First-principles data

Al2WO6 (space group P4_2/mnm, tetragonal)
functional: r2SCAN+U
static k value: 18.6

PbBiZrNbO7 (space group P4_1, tetragonal)
functional: r2SCANh
static k value: 60.7

NaFe3(SO4)2(OH)6 (space group C2, monoclinic)
functional: PBEsol+U
static k value: 14.3

disodium disilicate (space group P2_1, monoclinic)
functional: r²SCAN
static k value: 5.0

Zn2ZrTiN4 (space group Pmc21)
functional: r²SCAN
static k value: 14.3

BaMgO2 (space group P3_121, trigonal)
functional: r²SCAN
static k value: 12.2

LaDyTi2O5S2 (space group Cmmm, orthorhombic)
functional: r²SCAN
static k value: 63.7

lutetium orthoborate (space group P6_3/m, hexagonal)
functional: PBE0
static k value: 8.9

CaHfF6 (space group Fm-3m)
functional: r²SCAN
static k value: 5.2

ScAl13N14 (space group P3, trigonal)
functional: r²SCAN
static k value: 8.7

CdVO3 (space group Pnma)
functional: r2SCAN+U, with HSE06's ε∞
static k value: 9.5

α-gadolinium metaborate
functional: r2SCAN, with HSE06's ε∞
static k value: 8.9

CaTe (space group P63/mmc)
functional: r²SCAN
static k value: 7.8

TiWO5 (space group P4/nmm, tetragonal)
functional: HSE06
static k value: 18.6

Na2AgAuS2 (space group C2/m, monoclinic)
functional: r2SCANh
static k value: 15.4

bismuth indate (space group Pnma, orthorhombic)
functional: r2SCANh
static k value: 48.5
experiment: BiInO3 (Pnma): static permittivity = 45 (film, impedance analyser)